DFT results

formula; space group; system; lab value; theory; result
MgY2Te4; No. 62; -; -; HSE06; calculated smallest direct band-gap energy E_g,dir 1.96 eV
ScCsS2; No. 15; -; -; HSE06; "calculated smallest direct band-gap energy E_g,dir 3.83 eV; calculated band gap with SOC 3.82 eV"
Ba2AgTaO5; Cmcm; -; -; HSE06; "calculated smallest direct band-gap energy E_g,dir 3.27 eV; calculated band gap with SOC 2.76 eV"
SnHgCs2S4; No. 2; -; -; HSE06; calculated smallest direct band-gap energy E_g,dir 3.14 eV
Os4GeSi7; Cc; -; -; HSE06; "calculated smallest direct band-gap energy E_g,dir 1.24 eV; calculated band gap with SOC 1.07 eV"
AlLiC; No. 186; nonmagnetic calculation; -; r²SCAN; calculated smallest direct band-gap energy E_g,dir 3.49 eV
Sr2AsO4Cl; No. 57; -; -; HSE06; calculated smallest direct band-gap energy E_g,dir 5.96 eV
CuBi2LaO4Br2; No. 119; -; -; HSE06; "calculated smallest direct band-gap energy E_g,dir 1.70 eV; calculated band gap with SOC 1.37 eV; theoretical density 7.22 g/cm³; ΔE vs. competing phases 3 meV atom⁻¹"
ordered Cd0.25Zn0.75Se; No. 215; -; Cd0.25Zn0.75Se (alloy, F-43m): band gap = 2.46 eV (film, 15 K, photoluminescence); HSE06; calculated smallest direct band-gap energy E_g,dir 2.16 eV
Bi4GeTe7; No. 164; -; band gap = 0.17 eV (layered, alternating Bi2Te3 quintuple and GeBi2Te4 septuple layers, PbBi4Te7 type, single crystal, 23 K, ARPES), band gap = 0.21 eV (electrical resistivity); HSE06; "calculated smallest direct band-gap energy E_g,dir 0.95 eV; calculated band gap with SOC 0.00 eV"
Al2PuN3; Cmc21; -; -; HSE06; calculated smallest direct band-gap energy E_g,dir 1.71 eV
Al2GdLaO6; No. 155; -; -; HSE06; calculated smallest direct band-gap energy E_g,dir 5.89 eV
CuAgBaSiSe4; No. 82; -; -; r²SCAN; "calculated smallest direct band-gap energy E_g,dir 1.49 eV; calculated band gap with SOC 0.89 eV"
SrNa2GeS4; No. 121; -; SrNa2GeS4 (R3c): band gap = 3.8 eV (powder, optical absorption edge); HSE06; calculated smallest direct band-gap energy E_g,dir 3.68 eV
K2TaNbO6; Amm2; -; KTa0.5Nb0.5O3 (alloy): band gap = 3.6 eV; HSE06; "calculated smallest direct band-gap energy E_g,dir 3.88 eV; calculated band gap with SOC 3.58 eV; theoretical density 5.80 g/cm³; ΔE vs. competing phases 2 meV atom⁻¹"
U2Sr4O9; No. 14; -; -; r2SCAN+U; calculated smallest direct band-gap energy E_g,dir 2.31 eV
CuBa4Li3P4; No. 194; -; -; HSE06; "calculated smallest direct band-gap energy E_g,dir 1.14 eV; calculated band gap with SOC 1.14 eV"
TaBa2Cs3O6; No. 12; -; -; HSE06; calculated smallest direct band-gap energy E_g,dir 3.89 eV
Au4KCs4Br; No. 123; -; -; HSE06; "calculated smallest direct band-gap energy E_g,dir 1.64 eV; calculated band gap with SOC 0.72 eV"
Be2CaN2; No. 140; -; -; r²SCAN; calculated smallest direct band-gap energy E_g,dir 3.04 eV
ScBeZnMgLiSe5; No. 6; -; -; r²SCAN; calculated smallest direct band-gap energy E_g,dir 1.64 eV
ordered In0.3Al0.7Sb; No. 21; -; -; r2SCAN+rVV10; calculated smallest direct band-gap energy E_g,dir 1.36 eV
NiVTcO7; R-3; -; -; r2SCAN+U+rVV10; "calculated smallest direct band-gap energy E_g,dir 2.40 eV; calculated band gap with SOC 2.40 eV"
In19AuBi12O48; No. 1; -; -; r2SCANh; "calculated smallest direct band-gap energy E_g,dir 2.91 eV; calculated band gap with SOC 2.87 eV; theoretical density 7.98 g/cm³; ΔE vs. competing phases 107 meV atom⁻¹"